Simulation summary

ordered SrHf0.5Ti0.5O3 in I4/m, No. 87 by DFT (PBE) => V/N 13.1 A^3/atom
A-type Eu2O3 in P-3m1, on the lattice of Pr2O3 by DFT (r2SCAN) => total magnetic moment per atom 2.40 Bohr magnetons per atom
O3-TiNaS2 in R-3m, No. 166 by optB88-vdW => total magnetic moment per atom 0.18 Bohr magnetons per atom
SnHgAu2 in P-6m2, No. 187 by DFT (r2SCAN) => N(E) within ~0.4 eV of EF 0.333 states/eV per atom
ZrNbMoN3 in P21/m, +1% uniaxial strain along [001] by DFT (PBEsol) => N(E) within ~0.4 eV of EF 0.222 states/eV per atom, ΔE vs. the undeformed cell 1.457 meV atom⁻¹, uniaxial normal stress (compression negative) 4.656 GPa
zinc-blende GaAs in F-43m, No. 216 by DFT (r2SCAN) (remark: without LO-TO splitting) => highest Γ-point phonon frequency 270 cm-1 [expt.: highest zone-centre phonon = 269 cm⁻¹ (far-infrared ellipsometry)]
Sb2OTe2, nanosheet, biaxial in-plane strain ε = +0.75% by DFT (PBE) => IP 4.65 eV
Zr2HfN3 in C2/m, No. 12 by MACE-MPA-0 (machine-learned potential) => energy difference ΔE with respect to the P21/m ordered configuration 1.336 meV atom⁻¹